Simulation summary

When rhombohedral Al<sub>3</sub>ScO<sub>6</sub> (#148) is calculated with PBEsol, the C<sub>33</sub> is 296.3 GPa, the C<sub>44</sub> is 110.2 GPa, the VRH Poisson's ratio is 0.323, the polycrystalline longitudinal elastic wave velocity v<sub>l</sub> is 9.164 km s⁻¹, the aggregate shear-wave velocity V<sub>S</sub> is 4.688 km s⁻¹ and the Debye temperature (elastic) is 733.3 K. When monoclinic BeSnPBi (#9) is calculated with vdW-DF2, the mean atomic volume is 27.2 Å³ per atom. When cubic Nb<sub>7</sub>Ni (#229) is calculated with r²SCAN, the density ρ is 8.634 g/cm3, the mean nearest-neighbour distance is 2.808 Å, the a-axis lattice constant is 6.485 Å and the average distance from the Nb site to its 8 nearest neighbors is 2.808 Å. When trigonal GaAs<sub>5</sub>Se<sub>6</sub>Te<sub>3</sub> (#156) (under biaxial strain of +3% in the (0001) plane, other dimensions fixed) is calculated with evGW0@r²SCAN, the calculated E<sub>gap</sub> is 0.64 eV. When NiTa2O6 (Cmmm) is calculated with r²SCAN (remark: not the ground state), the directional harmonic mean hole mass ⟨1/m<sub>h</sub>*⟩⁻¹ is 2.782 m0, the maximum site-projected spin moment is 1.671 μ_B, the median optical excitation energy is 6.699 eV and the E − E(P42/mnm ordering) is 51.16 meV atom⁻¹. Measurements on NiTa2O6 (P42/mnm) find an ordered moment of 1.93 μB (for Ni, at 2 K, by neutron diffraction, on a powder). We ran r²SCAN on FePdNi (P-6m2) and found that its ΔE<sub>f</sub> is -0.02 eV atom⁻¹. We ran PBEsol on monoclinic TiWAl<sub>6</sub> (#12) and found that its average distance from the Ti site to its 12 nearest neighbors is 2.778 Å. We ran rVV10 on triclinic C<sub>10</sub>H<sub>10</sub>Br<sub>2</sub>CdN<sub>6</sub>O<sub>2</sub> (#2) and found that its Voigt–Reuss–Hill shear modulus is 7.60 GPa, its isotropic Young's modulus in the Voigt–Reuss–Hill (VRH) scheme is 20.20 GPa and its VRH Poisson's ratio is 0.329. When orthorhombic Zr<sub>2</sub>NiPd (#26) is calculated with MACE-MPA-0 (machine-learned potential), the mean atomic volume is 18.1 Å³ per atom. We ran HSE06 on IrCo5 (P-62m) and found that its magnetic moment per atom is 1.77 μB per atom. We ran r²SCAN on trigonal HfV<sub>2</sub>SiC<sub>4</sub> (#156) and found that its mean atomic volume is 12.1 Å³ per atom. When monoclinic ZrNb<sub>4</sub> (#12) is calculated with r²SCAN, the density of electronic states g(E) within roughly 0.2 eV on either side of the Fermi level is 1.492 states/eV per atom, the Voigt–Reuss–Hill shear modulus is 20.69 GPa, the isotropic Young's modulus in the Voigt–Reuss–Hill (VRH) scheme is 59.32 GPa, the VRH Poisson's ratio is 0.434, the polycrystalline longitudinal elastic wave velocity v<sub>l</sub> is 4.661 km s⁻¹ and the aggregate shear-wave velocity V<sub>S</sub> is 1.595 km s⁻¹. When TiSnTaS6 (R3) (-0.8% biaxial strain in the (0001) plane) is calculated with r²SCAN+D3(BJ), the (0001) out-of-plane strain is 0.412 %. We ran PBEsol on WCoFe6 (Fmmm) (remark: doubtful) and found that its magnetic moment per atom is 0.18 μB per atom. We ran r²SCAN on tetragonal CaRu<sub>2</sub>BPb<sub>2</sub> (#123) and found that its ΔE<sub>f</sub> is -0.14 eV atom⁻¹. We ran revTPSS on orthorhombic TiCo<sub>2</sub>CuAlGa (#38) (remark: doubtful: it includes the strain energy of another functional's geometry) and found that its total energy with respect to the Pmm2 configuration with 50% unlike-atom pairs is 3.042 meV atom⁻¹.